Formula & Symmetry & Case & Theory & Remark & Formation energy per atom [eV/atom] & experiment \\
\hline
PbS2Zn & #160 & - & WC & doubtful: it includes the strain energy of another functional's geometry & -0.6 & - \\
rocksalt thorium mononitride & - & - & LDA & - & -1.9 & formation enthalpy -93.5 kcal/mol, or -2.03 eV/atom (single crystal, 298 K) \\
chalcopyrite silver thiogallate & - & - & PBE & doubtful: it includes the strain energy of another functional's geometry & -0.5 & formation enthalpy -302.8 kJ/mol, or -0.7846 eV/atom (298 K, EMF) \\
ordered In0.6Ga0.4P & #119 & - & LDA & - & -0.3 & - \\
HfO16Si2Zr5 & #119 & - & LAK & doubtful: it includes the strain energy of another functional's geometry & -3.6 & - \\
ordered Hf0.5Zr0.5 & #187 & - & PBE & doubtful: it includes the strain energy of another functional's geometry & 0.0 & - \\
W2MoGe6 & C222 & - & SCAN & doubtful: it includes the strain energy of another functional's geometry & 0.1 & - \\
Ru2GeSi & P21 & - & PET-MAD-S 1.6 (machine-learned potential) & - & -0.4 & - \\
silica (SiO2) & #82 & - & LDA & doubtful: it includes the strain energy of another functional's geometry & -3.1 & SiO2 (α-quartz): formation enthalpy -910.7 kJ/mol (298 K, assessed for consistency with phase equilibria) \\
CoCuNi & #44 & - & optB88-vdW & - & 0.1 & - \\
MoReS4 & #59 & - & PET-OMat-S (machine-learned potential) & doubtful: it includes the strain energy of another functional's geometry & -0.6 & - \\
rutile magnesium fluoride & - & - & PBEsol & doubtful: it includes the strain energy of another functional's geometry & -3.5 & formation enthalpy -1124 kJ/mol (quoted CODATA key value) \\
AsGa3P2 & #8 & - & PBE+D3(BJ) & doubtful: it includes the strain energy of another functional's geometry & -0.4 & - \\
As4Nb3O20Ta & #6 & - & PBE & - & -2.0 & - \\
ordered HfTe1.5S1.5 & #6 & freestanding sheet, 1 layer & PET-MAD-S 1.6 (machine-learned potential) & doubtful: it includes the strain energy of another functional's geometry & -1.0 & - \\
Cr3Cu2S8Ti & #166 & - & SevenNet-0 (machine-learned potential) & - & -0.8 & - \\
CoHfW & #69 & - & MACE-MPA-0 (machine-learned potential) & - & -0.1 & - \\
Si2Zr3 & #127 & - & PET-OMat-S (machine-learned potential) & - & -0.9 & formation enthalpy -92 kcal/mol (tetragonal) \\
platinum digermanide (PtGe2) & #58 & - & r2SCAN & - & -0.3 & - \\
CrB-type zirconium monosilicide & - & - & MACE-MPA-0 (machine-learned potential) & - & -0.9 & ZrSi (FeB type, Pnma): formation enthalpy -0.802 eV/atom (298 K) \\
AsIn4PSb2 & #6 & - & PW91 & doubtful: it includes the strain energy of another functional's geometry & -0.2 & - \\
Ca4Zr4S7O5 & P1 & - & PBEsol & doubtful: it includes the strain energy of another functional's geometry & -2.4 & - \\
cadmium orthosilicate (Cd2SiO4) & #55 & - & LDA & - & -2.0 & - \\
rh-indium(III) oxide & - & - & PBEsol & - & -1.7 & formation enthalpy -925.92 kJ/mol (α, 298 K) \\
IrSSb & #31 & - & SCAN & doubtful: it includes the strain energy of another functional's geometry & -0.5 & - \\
ordered GaTe0.25Se0.75 & #156 & - & PBE+D3(BJ) & - & -0.5 & - \\
monoclinic GaInO3 & - & - & PBE & - & -1.7 & - \\
As2BaHgSr & #156 & - & PBEsol & - & -0.8 & - \\
Hf2S3Se3Ti & #8 & - & rev-vdW-DF2 & - & -1.5 & - \\
HfPtSi2 & #26 & - & PET-MAD-S 1.6 (machine-learned potential) & - & -0.6 & - \\
CuAlPBr & R3m & sheet, 1 layer & MACE-MPA-0 (machine-learned potential) & doubtful: it includes the strain energy of another functional's geometry & -0.2 & - \\
InGa2Al2P5 & Imm2 & - & PBE+D3 & doubtful: it includes the strain energy of another functional's geometry & -0.5 & - \\